DFT results

We ran TPSS on CsCl-type nickel monoaluminide and found that its average volume per atom is 11.8 A^3/atom. Measurements on NiAl (Pm-3m) find a volume of 11.96 Å³/atom (diffraction).
When calcite-type gallium borate (under uniaxial strain of -1.5% in the [1-100] direction) is calculated with GW (G₀W₀@PBE), the calculated E_g is 6.65 eV.
When BaMnSb2 [I4/mmm] ((001) biaxial strain, ε = +2%) is calculated with LDA, the magnetic moment per atom is 0.00 Bohr magnetons per atom.
We ran PBEsol on Zn6S2Se3Te [P3m1] and found that its lattice parameter a is 3.961 Å, its c-axis length is 19.54 Å, its mass per unit volume is 5.134 g/cm^3, its mean nearest-neighbor separation is 2.394 Å, its d_min(Zn–first shell) is 2.303 Å and its distance from Zn to its farthest first-shell neighbor is 2.616 Å.
When face-centered cubic gold is calculated with WC, the density of states within about 0.2 eV of the Fermi energy is 0.284 states/eV per atom, the ⟨v_F⟩ is 13.37 10⁵ m/s, the G_VRH is 23.63 GPa, the Hill-averaged Young's modulus is 67.83 GPa, the elastic stiffness c11 is 191.9 GPa and the elastic stiffness c12 is 165.7 GPa. When it is measured, the shear modulus is 28 GPa (fcc, polycrystal), the Young's modulus is 80 GPa (fcc, 298 K), the C11 is 186 GPa (fcc) and the C12 is 162 GPa (cubic, 298 K).
We ran PBEsol on HfCu3 [P63/mmc] (remark: without LO-TO splitting) and found that its highest-frequency Γ mode without LO–TO splitting is 222 cm-1.
When a 2D sheet of iridium oxide (biaxial strain ε_∥ = +0.5%) is calculated with PBEsol, the density of states within about 0.2 eV of the Fermi energy is 0.849 states/eV per atom, the ΔE vs. the undeformed cell is 0.981 meV atom⁻¹ and the mean normal membrane stress (tension positive) is 1.012 N/m.
We ran PBEsol on AlB2-type CrB2 [P6/mmm] (remark: not the ground state) and found that its density of states within about 0.2 eV of the Fermi energy is 0.834 states/eV per atom, its ⟨v_F⟩ is 2.820 10⁵ m/s, its DOS spin polarization near E_F is 51.89 % and its maximum atom-resolved spin moment is 0.430 Bohr magnetons. As measured, it has an ordered moment of 0.5 μB (hexagonal C32 (AlB2-type), single crystal, for Cr, neutron scattering).
When Ca5MnAl4Ge5 [P3m1] is calculated with PBE, the maximum atom-resolved spin moment is 3.550 Bohr magnetons.
When VSiC2 [P63mc] (under uniaxial strain of -2.25% in the [1-100] direction) is calculated with r2SCAN, the average volume per atom is 10.8 A^3/atom.
When Sn2GeC [Cm] is calculated with PBEsol (remark: doubtful), the mean nearest-neighbor separation is 2.143 Å, the length of lattice vector b is 5.270 Å, the c-axis length is 5.689 Å and the conventional unit-cell parameter β is 117.0 degrees.
When InGaBi2 [P4/mmm] is calculated with LDA, the density of states within about 0.2 eV of the Fermi energy is 0.515 states/eV per atom and the ⟨v_F⟩ is 9.857 10⁵ m/s.
We ran PBEsol on ThSi [P63/mmc] (+3% uniaxial strain along [0001]) and found that its mean lateral strain ε_lat is -0.434 %.
When TiGeO4 [Pnc2] is calculated with HSE03, the calculated E_g is 3.74 eV.
We ran rigid-ion Morse (force field) on zirconia [P42/nmc] ((001) biaxial strain, ε = -1.5%) (remark: doubtful) and found that its ΔE vs. the undeformed cell is 12.02 meV atom⁻¹ and its mean biaxial stress (tension positive) is -11.95 GPa.
We ran GFN1-xTB (tight binding) on ordered Sn0.5Ge0.25Si0.25 [Pmm2] ((001) biaxial strain, ε = -0.5%) and found that its average volume per atom is 27.5 A^3/atom.